| compound | symmetry | system | theory | remark | result | expt. |
|---|---|---|---|---|---|---|
| CdCu2SiTe4 | I-42m, tetragonal | - | PET-OMat-S (machine-learned potential) | - | formation energy -0.2 eV per atom | - |
| cubic SrSnO3 | Pm-3m | - | LDA | - | volume 13 Å³ per atom | SrSnO3 (Pnma): volume 13.07 Å³/atom (diffraction) |
| Pb2PNbO6 | Pmm2, orthorhombic | - | MACE-MPA-0 (machine-learned potential) | - | formation energy -1.8 eV per atom | - |
| PtTe2 | P-3m1, trigonal | - | optB88-vdW | - | density of states within about 0.2 eV of the Fermi level 0.438 states/eV per atom | - |
| ordered KCl0.5Br0.5 | R-3m, rhombohedral | -1% biaxial strain in the (0001) plane | PBEsol | - | lattice constant a 4.458 Å; lattice constant c 22.36 Å; density 2.505 g/cm³; mean distance to the nearest neighbour 3.152 Å; shortest distance from K to its first shell of neighbours 3.126 Å; longest distance from K to its first shell of neighbours 3.231 Å | - |
| FeO | Fm-3m | +0.5% biaxial strain in the (001) plane | LAK | - | density of states within about 0.2 eV of the Fermi level 0.575 states/eV per atom; mean Fermi velocity 3.477 10⁵ m/s; spin polarisation near the Fermi level -99.96 %; largest spin moment on one atom 3.697 μB | FeO (Fm-3m): ordered moment 4.03 μB (for Fe, for the composition Fe₀.₉₉O, at 8 K, by neutron diffraction, on a powder) |
| Sn2Pd | I4/mmm | - | PET-OMat-S (machine-learned potential) | doubtful: it includes the strain energy of another functional's geometry | formation energy -0.3 eV per atom | Sn2Pd (I41/acd): formation enthalpy -150 kJ/mol (at 300 K, by direct drop calorimetry) |
| ordered GaTe0.5Se0.5 | P-6m2, hexagonal | -0.8% uniaxial strain along [1-100] | HSE06@PBE | - | calculated smallest direct gap 0.821 eV | GaTe0.5Se0.5 (alloy, monoclinic, C2/m): band gap 1.8 eV (nanostructure, photoluminescence) |
| FeCuBaYO5 | P4mm, tetragonal | - | r2SCAN | - | density of states within about 0.2 eV of the Fermi level 0.118 states/eV per atom; spin polarisation near the Fermi level 19.78 %; largest spin moment on one atom 3.870 μB | - |
| Ge2Bi2Te5 | Cm, monoclinic | -1% biaxial strain in the (010) plane | PET-OMAD-S (machine-learned potential) | - | volume 31 Å³ per atom | - |
| CuPt-ordered GaAlAs2 | R3m | -1% biaxial strain in the (0001) plane | PW91 | - | energy relative to the unstrained cell 2.344 meV/atom; mean in-plane stress, positive in tension -1.558 GPa | - |
| TaZrBa2O6 | P4/mmm, tetragonal | - | SevenNet-0 (machine-learned potential) | - | bulk modulus 155 GPa | - |
| ordered Hf0.25Ti0.75O2 | Pm, monoclinic | +1% biaxial strain in the (001) plane | PBEsol | - | calculated band gap 2.8 eV | - |
| Al6MoTi | P4/mmm, tetragonal | - | PBEsol | - | volume 15 Å³ per atom | - |
| HfSiC2 | P6_3mc, hexagonal | - | PBEsol | - | formation energy 0.0 eV per atom | - |
| AlAg2YH8 | I-4, tetragonal | - | PBE0 | - | calculated band gap 2.3 eV | - |